First-principles data

lithium gallium oxide (LiGaO2) (P4/mmm), (110) surface, 4.2 Å slab | HSE06@PBE | calculated minimum direct band gap 3.041 eV; vs experiment: bulk LiGaO2 (Pna21): band gap 5.2 eV
Mo3S4Se2 (Cm) | r2SCAN+D3(BJ)-ATM | calculated minimum direct band gap 1.403 eV
tetragonal hafnium dioxide (100) surface, 14.2 Å slab | HSE06@PBE | calculated minimum direct band gap 5.591 eV; vs experiment: bulk HfO2 (monoclinic, P21/c): smallest direct gap 5.61 eV (powder, 300 K, diffuse reflectance)
cubic tripotassium antimonide (Fm-3m) | HSE06@PBE | calculated minimum direct band gap 1.457 eV; vs experiment: band gap 1.4 eV (cubic, p-type)
wurtzite indium(III) phosphide (10-10) surface (P63mc), 3.6 Å slab | r²SCAN | calculated minimum direct band gap 2.098 eV; vs experiment: InP (P63mc): band gap 1.42 eV (nanostructure, 300 K, photoluminescence)
ordered Sn0.75Ge0.25Se2 (P-3m1), freestanding sheet, thickness 1 layer | HSE03 | calculated minimum direct band gap 0.982 eV
2H-WSSe | PBE+D3(BJ) | calculated minimum direct band gap 1.719 eV; vs experiment: WSSe (alloy, P63/mmc): optical gap 1.77 eV (1 layer, micro-photoluminescence peak)
PbSnSTe (R3m), (11-20) surface, 6.6 Å film | HSE06@PBE | calculated minimum direct band gap 1.075 eV
WSTe (R3m), freestanding sheet, 2 layers thick | HSE06@PBE | calculated minimum direct band gap 1.070 eV
ordered ZnS0.4Se0.4Te0.2 (11-20) surface (R3m), 6.1 Å slab | PBE | calculated minimum direct band gap 2.075 eV
zinc silicon nitride (ZnSiN2) (R3m) | HSE06@PBE | calculated minimum direct band gap 2.204 eV
TiSiC2 (11-20) surface (R3m), 9.5 Å slab | HSE06 | calculated minimum direct band gap 1.801 eV